Calculated properties

Tl2Ba2CaCu2O8 (I4/mmm)
functional: B3LYP
cell parameter a: 3.909 Å
c-axis lattice parameter: 30.446 Å
observed: a = 3.855 Å (Tl-2212, tetragonal)

C14 TiCr2
functional: vdW-DF-cx
average volume per atom: 13.0 Å³ per atom
observed: volume = 14.05 Å³/atom (diffraction)

hcp dysprosium (P6_3/mmc)
functional: vdW-DF2
elastic tensor component C33: 80.8 GPa
elastic tensor component C44: 23.0 GPa
elastic tensor component C66: 23.1 GPa
observed: C33 = 78.71 GPa (α, hcp, single crystal, 298 K, adiabatic), C44 = 24.3 GPa (hcp, single crystal, 298 K), C66 = 26.4 GPa (hexagonal, single crystal, 4.2 K)

α-WB (I41/amd)
functional: r2SCAN, at 300 K with vibrations
average volume per atom: 10.4 Å³ per atom
observed: volume = 10.27 Å³/atom (diffraction)

half-Heusler ZrCoSb (F-43m)
functional: HSEsol
bulk modulus B0: 163 GPa
observed: bulk modulus = 135 GPa

pyrite-type manganese ditelluride
functional: revPBE+D3
remark: D3 may have made this false; in its own antiferromagnetic order
magnetic moment: 0.00 μB/atom

1T-NiTe2 (P-3m1)
functional: AM05
spin magnetic moment μS on the nickel atom: 0.00 μB

magnesium indium sulfide (Imma)
functional: LAK
enthalpy of formation: -1.10 eV atom⁻¹

Ta2AlC MAX phase (P63/mmc)
functional: HSE06+D3
average volume per atom: 13.7 Å³ per atom

BeAlSiO4(OH) (P2_1/c)
functional: rev-vdW-DF2
average volume per atom: 8.8 Å³ per atom
observed: volume = 8.67 Å³/atom (diffraction)

cubic potassium tantalate
functional: RPBE
remark: the highest polar mode's
TO(Γ) frequency: 481 1/cm

B1 rubidium chloride
functional: PBE
TO(Γ) frequency: 102 1/cm
observed: zone-centre TO phonon = 118 cm⁻¹ (single crystal, far-infrared absorption)

BeSO4 (I-4)
functional: optB86b-vdW
cell parameter a: 4.449 Å
c-axis lattice parameter: 6.959 Å
observed: a = 4.493, c = 6.894 Å (tetragonal)

α-calcium tetraborate
functional: revPBE
cell parameter a: 8.056 Å
unit-cell edge length b: 9.997 Å
c-axis lattice parameter: 14.711 Å
lattice parameter β: 120.28 deg

zinc blende gallium antimonide
functional: r2SCANh
theoretical electronic band gap: 0.90 eV
observed: band gap = 0.81 eV (zincblende, 4 K)

Ba2BiInS5 (Cmc2_1), cell and ions relaxed in r2SCAN+rVV10
functional: an optimally tuned hybrid with spin-orbit coupling
theoretical electronic band gap: 2.35 eV
observed: band gap = 1.55 eV

tistarite (titanium(III) oxide)
functional: MS2
enthalpy of formation: -3.02 eV atom⁻¹
observed: formation enthalpy = -1521 kJ/mol, or -3.153 eV/atom (trigonal, 298 K)

holmium nitride (Fm-3m)
functional: BEEF-vdW
cell parameter a: 4.887 Å
observed: a = 4.874 Å (NaCl type)

tetragonal strontium carbide
functional: r2SCAN0
theoretical minimum direct band gap: 4.77 eV

alpha-strontium aluminate
functional: PBEsol
average volume per atom: 13.6 Å³ per atom
observed: volume = 13.71 Å³/atom (diffraction)

C15 ZrFe2
functional: optB88-vdW
isotropic modulus of rigidity: 61.3 GPa
effective isotropic Young modulus Y: 163 GPa
polycrystalline Poisson's ratio ν: 0.329
elastic tensor component C11: 220 GPa
elastic tensor component C12: 128 GPa
elastic tensor component C13: 128 GPa
observed: shear modulus = 75.6 GPa (C15 Laves, polycrystal, corrected for porosity, ultrasonic pulse-echo), Young's modulus = 186 GPa (polycrystal, sound velocities), Poisson's ratio = 0.26 (polycrystal, derived from the sound-velocity E and G of Okada et al.)

beryl (Be3Al2Si6O18)
functional: revTPSS
isotropic modulus of rigidity: 73.4 GPa
effective isotropic Young modulus Y: 193 GPa
polycrystalline Poisson's ratio ν: 0.316
elastic tensor component C11: 292 GPa
elastic tensor component C12: 125 GPa
elastic tensor component C13: 118 GPa
observed: shear modulus = 79.2 GPa (beryl, 298 K, isotropic average), Poisson's ratio = 0.306 (beryl, single crystal, 298 K, sample of density 2.724 g/cm3, Hill average from single-crystal elastic constants, ultrasonic pulse), C11 = 308.5 GPa (hexagonal, single crystal, 298 K), C12 = 123.8 GPa (beryl, single crystal, 298 K), C13 = 118.5 GPa (hexagonal, single crystal, 298 K)

6H-B Ba3NiSb2O9
functional: LDA
remark: in its own antiferromagnetic order
magnetic moment: 0.00 μB/atom

wurtzite silver iodide
functional: HSEsol
theoretical minimum direct band gap: 2.38 eV
observed: band gap = 2.8 eV